r²SCAN run on TiV4B4P3 (#156) finished: ħω_p (r²SCAN) = 2.96 eV, electrical resistivity of a square nanowire 8 nm wide at 300 K (r2SCAN) = 37.6 micro-ohm cm, phonon contribution to the resistivity at 77 K (Ziman formula, r2SCAN meta-GGA) = 0.97 micro-ohm cm, temperature coefficient of the phonon-limited resistivity at 300 K = 0.47 % per K, electron transport lifetime τtr at 300 K (Drude model, r2SCAN) = 25.7 fs, maximum-to-minimum directional resistivity ratio from the r²SCAN functional = 1.54
r²SCAN run on ordered Cs0.5Li0.5O (#63) finished: theoretical Kane energy EP of the lowest direct interband transition = 0.17 eV
r2SCAN+rVV10 run on calcium platinum nitride CaPtN (#187) finished: energy width ΔE of the transparent range above the lowest plasmon resonance = 0.27 eV, hyperbolic bandwidth = 3.14 eV, chroma C* = 1, perceptual lightness L* = 74, a* (CIE 1976 L*a*b*) = 0.00, CIELAB b* = -1
r²SCAN run on technetium iron germanide Tc2FeGe (#225) finished: crystallographic density Dx = 10.06 g/cm^3, decomposition energy (negative if stable) = -5 meV per atom, cohesive energy = 5.37 eV per atom, N(EF) = 0.65 per eV per atom
r²SCAN run on LuZnAsO (#166) finished: formation energy = -1.96 eV per atom
r2SCAN+rVV10 with independent particles and HSE06's gap, where absorption reaches 1 per μm run on RbInSiO4 (#33), gap: HSE06, wavelength: 589, thickness: 500 (remark: 0.68 eV above the gap) finished: photon energy at which the absorption coefficient reaches 1 μm⁻¹ = 5.42 eV
r²SCAN run on calcium lanthanum hydride CaLaH5 (#109) finished: formation energy = -0.66 eV per atom
r2SCAN+rVV10 run on CsTeSe3 (#14) finished: formation energy = -0.49 eV per atom
r²SCAN run on bismuth trifluoride (BiF3) (#59) finished: volume = 12.6 Å3/atom [experiment: BiF3 (Fm-3m): volume = 12.09 Å³/atom (295 K, diffraction)]
r²SCAN run on Mn-Co-Al compound MnCoAl2 (#123) finished: crystallographic density Dx = 5.62 g/cm^3, decomposition energy (negative if stable) = 20 meV per atom, cohesive energy = 4.20 eV per atom, N(EF) = 0.33 per eV per atom
r2SCAN+rVV10 run on lead hafnium sulfide Pb2HfS4 (#64) finished: formation energy = -1.07 eV per atom
HSE run on rubidium germanium chloride (RbGeCl3) (#33) finished: theoretical band-gap energy = 3.59 eV [experiment: RbGeCl3 (P21/m): optical gap = 3.9 eV (powder, UV-visible absorption edge)]
GGA-PBEsol run on Cs2NaAlCl6 (Fm-3m) finished: crystallographic density Dx = 3.30 g/cm^3
r2SCAN+rVV10 run on calcium mercury nitride Ca2HgN2 (#139) finished: formation energy = -0.73 eV per atom
r²SCAN run on lithium thallium antimonide LiTlSb2 (#123) finished: hyperbolic bandwidth = 0.00 eV, chroma C* = 2, perceptual lightness L* = 82, a* (CIE 1976 L*a*b*) = -1, CIELAB b* = 2, plasma energy (minimum over polarisation directions) = 3.40 eV
r2SCAN+rVV10 run on CsSnBr3 (R-3c) finished: me* = 0.33 m0
GGA-PBE run on strontium tungsten phosphide SrW2P2 (#187) finished: volume = 23.6 Å3/atom
r2SCAN+rVV10 run on sodium yttrium telluride NaYTe2 (#166) finished: formation energy = -1.58 eV per atom
r²SCAN run on Li2SrGeS4 (#121) finished: formation energy = -1.44 eV per atom
r2SCAN, of the electrons alone, at long wavelengths run on FLiBe (Li2BeF4) (#63) finished: optical birefringence = 0.004, index of refraction = 1.389 [experiment: Li2BeF4 (rhombohedral, R-3): size of the birefringence = 0.006, refractive index = 1.3]
r2SCAN, of the electrons alone, at long wavelengths run on TlZn2SbTe4 (P-3m1) finished: optical birefringence = 0.257, index of refraction = 3.688
HSE run on Na2CdSe2 (Ibam) finished: theoretical band-gap energy = 2.21 eV
r2SCAN+rVV10 run on Tl2PdTeS (#26) finished: volume = 26.3 Å3/atom
r2SCAN, of the electrons alone, at long wavelengths run on nepheline (NaAlSiO4) finished: optical birefringence = 0.017, index of refraction = 1.564 [experiment: size of the birefringence = 0.004 (nepheline), refractive index = 1.537 (nepheline, at 589 nm)]
r2SCAN, of the electrons alone, at long wavelengths run on Rb3Lu2(AsO4)3 (#5) finished: index of refraction = 1.738, optical birefringence = 0.016
r2SCAN+rVV10 run on Na-Au-Bi compound Na2AuBi (#63) finished: crystallographic density Dx = 7.19 g/cm^3, decomposition energy (negative if stable) = -20 meV per atom, cohesive energy = 2.57 eV per atom
r²SCAN run on KBaLaTi3O9 (Cm) finished: formation energy = -3.36 eV per atom
HSE run on AgHg2AsCl2 (#122) finished: theoretical minimum vertical gap between the valence and conduction bands = 1.84 eV
r2SCAN+rVV10 run on CaLaN2H (#31) finished: crystallographic density Dx = 4.88 g/cm^3, cohesive energy = 4.86 eV per atom
r2SCAN, from the Fermi surface run on antiperovskite Mn3SnN (Pm-3m) finished: ⟨ωp⟩ = 2.74 eV
HSE run on RbTaO2Cl2 (#123) finished: theoretical band-gap energy = 3.41 eV
r2SCAN fit to orders run on lutetium iron nitride Lu2FeN3 (#71), transition: Néel finished: θCW (fit to energies of magnetic configurations) = -634 K, magnon bandwidth W from a fit to the energies of magnetic configurations = 190 meV, magnon velocity from energy mapping = 83.6 km s⁻¹